With PET-OMAD-S+D3(BJ) (machine-learned potential), we obtain for Si$_2$N$_2$O (disilicon dinitride oxide) (space group Cmc2$_1$) a volume per atom of 11.8 Å³/atom. When it is measured, the volume is 11.70 Å³/atom (diffraction).
Calculations on neutral antisite Sc on the Cu sublattice in ScCu$_2$InO$_4$ (space group P$\bar{3}$m1) (under -1% of biaxial strain in the (0001) plane, 32-atom cell, from the pure elements) with vdW-DF-cx (remark: doubtful: it includes the strain energy of another functional's geometry) yield an E$_f$ of -2.08 eV.
With PBEsol, we obtain for a (10$\bar{1}$0) thin film of NiTe (nickel(II) telluride) (about 14 Å thick, with S for the outermost Te) an average nearest-neighbour interatomic distance of 2.531 Å, a vertical distance between the top and bottom atoms of 11.58 Å and a distance from a substituted site to the nearest host atom in the film of 2.465 Å.
With optB88-vdW, we obtain for NbWIr$_2$O$_8$ (space group Cmmm) an electronic DOS in a window of about ±0.4 eV centered on the Fermi energy of 0.319 states/eV per atom.